First-principles data

Formula, Space group, Case, Theory, Remark, Result, measured
COZr₂, R3̄m, -, MACE-MPA-0 (machine-learned potential), -, B_0 224 GPa, -
Ba₂O₆SnTi, Fm3̄m, under 3 GPa pressure, PBEsol+SOC, -, computed E_gap 3.17 eV, -
InGa2AlSb4, P1, P1 order with 67% unlike pairs, MACE-MPA-0 (machine-learned potential), -, volume per atom 31.3 Å³ per atom, -
Bi₂Cl₈Hg₃S₂, C2/m, "(001) biaxial strain, ε = -2%", PBE0@PBE, -, computed lowest direct bandgap 4.992 eV, "unstrained Bi2Cl8Hg3S2 (C2/m): optical gap = 3.26 eV (at an unstated temperature, by optical measurement)"
CdI2, -, sheet, MS2, -, electron affinity 3.70 eV, -
CsCl-type CoSi, Pm-3m, -, PBEsol, -, unit-cell parameter a 2.749 Å; calculated density 6.953 g cm⁻³; avg. NN distance r_NN 2.381 Å, "CoSi (B20, P213): density = 6.5 g/cm³"
simple cubic Sn, -, R3̄m starting geometry, r²SCAN, -, calculated density 6.888 g cm⁻³; avg. NN distance r_NN 3.059 Å; unit-cell parameter a 3.059 Å; minimum distance from Sn to any other atom 3.059 Å, "Sn (white tin, I41/amd): density = 7.3 g/cm³ (293 K)"
BiMnS₃, C2/m, "under biaxial strain of +2.25% in the (010) plane, other dimensions fixed", r²SCAN+rVV10, -, computed E_gap 0.48 eV, -
In3As2Sb, I-4m2, -, PBEsol, -, volume per atom 30.3 Å³ per atom, -
AsGa₃PSb, Cm, -, PBE, -, volume per atom 24.6 Å³ per atom, -
α-quartz O₂Si, P3₂21, "ε_[112̄0] = +2%, uniaxial", PBEsol, doubtful, m_h* (harmonic average over directions) 3.617 mₑ, -
AgCo₃, Pm3̄m, -, r²SCAN, -, net magnetic moment μ 1.45 μ_B/atom, -
ordered AlP₀.₅As₀.₅, R3m, -, PBE, -, volume per atom 22.2 Å³ per atom, -
MnPdSi, P6̄2m, -, PBEsol, -, net magnetic moment μ 0.86 μ_B/atom, -
TaNb3S8, P3m1, on the lattice of TaNb3Se8, PBE+D3(BJ), doubtful, DOS within ~0.4 eV of E_F 0.706 states/eV per atom, -
Mo₃Ni, Pm3̄m, -, PET-OMat-S (machine-learned potential), -, B_0 219 GPa, -